{"formula": "PbSnCl4", "sg": "R-3m", "case": "-3.6% equibiaxial strain in (11-20)", "xc": "MACE-MPA-0 (machine-learned potential)", "energy relative to the unstrained structure [meV per atom]": 12.13, "half-trace of the in-plane stress tensor (compression negative) [GPa]": -2.062}
{"formula": "PbO", "case": "ultrathin sheet", "xc": "PBEsol", "ionization energy [eV]": 4.60}
{"formula": "CuZr", "sg": "Cm", "xc": "WC", "calculated band gap E_g [eV]": 0.00}
{"formula": "Ga4AlAs5", "sg": "I-4m2", "xc": "PET-MAD-S 1.6 (machine-learned potential)", "elastic-constant Debye temperature T_D [K]": 332.0}
{"formula": "hexagonal K3Sb", "case": "4 GPa", "xc": "vdW-DF2", "conduction-band effective mass [m0]": 0.13}
{"formula": "willemite-II Si3N4", "sg": "I-43d", "xc": "PBE", "remark": "without LO-TO splitting", "highest phonon wavenumber at q = 0 (without LO–TO splitting) [1/cm]": 906, "measured": "Si3N4 (P63/m): highest zone-centre phonon 1047 cm⁻¹ (Raman)"}
{"formula": "Ruddlesden-Popper Ba2ZrO4", "sg": "I4/mmm", "case": "-1.5% uniaxial strain along [110]", "xc": "rigid-ion Morse (force field)", "volume [Å3/atom]": 16.9, "measured": "unstrained Ba2ZrO4 (I4/mmm): volume 17.16 Å³/atom (diffraction)"}
{"formula": "Ge2HfN4", "sg": "Cc", "case": "+1% equibiaxial strain in (100)", "xc": "SevenNet-0 (machine-learned potential)", "volume [Å3/atom]": 12.3}